## alpha-quartz silicon(IV) oxide
r²SCAN results
remark: without LO-TO splitting
top optical phonon: 1163 cm-1
experiment: highest zone-centre phonon 1157 cm⁻¹ (1.5 K, infrared reflectivity fit)

## monoclinic W₄S₅Te₃ (space group No. 6), at 3 GPa
PBE+D3(BJ) results
hole mass (harmonic mean over directions): 1.111 m_e

## monoclinic HgZnCd₄Te₆ (space group No. 6), +0.75% uniaxial strain along [010]
r²SCAN results
computed smallest direct gap: 0.841 eV

## Sn₃Se₄S₂, freestanding sheet, +2% uniaxial strain in its plane, at right angles to a shortest lattice vector, other dimensions held
GGA-PBEsol results
mean electron mass: 0.34 m_e